First-principles data

At the PET-OMat-S (machine-learned potential) level, MnCoGe (space group P6̄2m) shows an elastic constant C44 of 72.03 GPa, a VRH Poisson's ratio of 0.315, an isotropic aggregate V_P of 5.334 km s⁻¹, a speed of sound (shear waves, polycrystal) of 2.772 km s⁻¹ and a Debye temperature Θ_D from the average sound velocity of 392.5 K.

According to PET-OMat-S (machine-learned potential), trilithium niobate (space group I4̄2m) has an elastic constant C44 of 45.34 GPa, a VRH Poisson's ratio of 0.261, an isotropic aggregate V_P of 5.782 km s⁻¹, a speed of sound (shear waves, polycrystal) of 3.289 km s⁻¹ and a Debye temperature Θ_D from the average sound velocity of 477.7 K.

At the PBEsol level, Y₃O₂ (space group R3̄m) (on the lattice of Y3N2) shows an elastic constant C44 of 34.84 GPa, a VRH Poisson's ratio of 0.271, an isotropic aggregate V_P of 5.103 km s⁻¹, a speed of sound (shear waves, polycrystal) of 2.861 km s⁻¹ and a Debye temperature Θ_D from the average sound velocity of 361.7 K.

According to PET-OMat-S (machine-learned potential), Ti₆Al₂P (space group P6̄2m) has an elastic constant C44 of 77.39 GPa, a VRH Poisson's ratio of 0.290, an isotropic aggregate V_P of 6.868 km s⁻¹, a speed of sound (shear waves, polycrystal) of 3.732 km s⁻¹ and a Debye temperature Θ_D from the average sound velocity of 488.4 K.

According to PBEsol, cubic zirconium(IV) carbide has an elastic constant C44 of 156.2 GPa, a VRH Poisson's ratio of 0.208, an isotropic aggregate V_P of 8.309 km s⁻¹, a speed of sound (shear waves, polycrystal) of 5.044 km s⁻¹ and a Debye temperature Θ_D from the average sound velocity of 710.9 K. In experiments on it, the C44 is 160 GPa (roughly, at room temperature, from phonon dispersion curves), the Poisson's ratio is 0.19 (cubic), the longitudinal speed of sound is 8.24 km/s (298 K) and the Debye temperature is 690 K (NaCl type, from elastic constants).

According to PBEsol, U2W (space group I4/mmm) has an elastic constant C44 of 38.67 GPa.

According to PET-OMAD-S (machine-learned potential), Ga3In3As4Sb2 (space group P3m1) has an elastic constant C44 of 11.64 GPa, a VRH Poisson's ratio of 0.338, a hardness (Vickers, empirical estimate) of 2.759 GPa, an isotropic aggregate V_P of 3.677 km s⁻¹, a speed of sound (shear waves, polycrystal) of 1.818 km s⁻¹ and a Debye temperature Θ_D from the average sound velocity of 201.4 K.

According to PET-OMat-S (machine-learned potential), FeRh₂Ga₃ (space group P4/mmm) has an elastic constant C44 of 76.82 GPa, a VRH Poisson's ratio of 0.308, an isotropic aggregate V_P of 5.361 km s⁻¹, a speed of sound (shear waves, polycrystal) of 2.825 km s⁻¹ and a Debye temperature Θ_D from the average sound velocity of 396.8 K.

According to MACE-MPA-0 (machine-learned potential), Ca₄PSe₂Cl (space group I4/mmm) has an elastic constant C44 of 23.06 GPa, a VRH Poisson's ratio of 0.233, an isotropic aggregate V_P of 5.161 km s⁻¹, a speed of sound (shear waves, polycrystal) of 3.044 km s⁻¹ and a Debye temperature Θ_D from the average sound velocity of 338.5 K.

According to PET-OMat-S (machine-learned potential), YCo₂Sb₂ (space group I4/mmm) has an elastic constant C44 of 29.70 GPa, a VRH Poisson's ratio of 0.345, an isotropic aggregate V_P of 4.326 km s⁻¹, a speed of sound (shear waves, polycrystal) of 2.105 km s⁻¹ and a Debye temperature Θ_D from the average sound velocity of 261.6 K.

According to PET-OMat-S+D3(BJ) (machine-learned potential), BiAlCl6 (space group R-3) has an elastic constant C44 of 29.26 GPa, a VRH Poisson's ratio of 0.239, an isotropic aggregate V_P of 3.925 km s⁻¹, a speed of sound (shear waves, polycrystal) of 2.297 km s⁻¹ and a Debye temperature Θ_D from the average sound velocity of 262.7 K.

According to PET-OMat-S (machine-learned potential), Pd₄Ni₄Si₃Ge (space group I4mm) has an elastic constant C44 of 59.41 GPa, a VRH Poisson's ratio of 0.350, an isotropic aggregate V_P of 5.418 km s⁻¹, a speed of sound (shear waves, polycrystal) of 2.601 km s⁻¹ and a Debye temperature Θ_D from the average sound velocity of 369.4 K.